In the lab, CoO (Fm-3m) shows an ordered moment of 3.864 μB (for Co, 100 K, neutron powder diffraction). According to r2SCAN+U, zincblende cobalt monoxide [No. 216] has a highest magnetic moment on any atom of 2.44 μB, a μ_0M_s of 0.00 T and a FM stabilisation energy against the most favourable competing order of -90 meV per magnetic atom.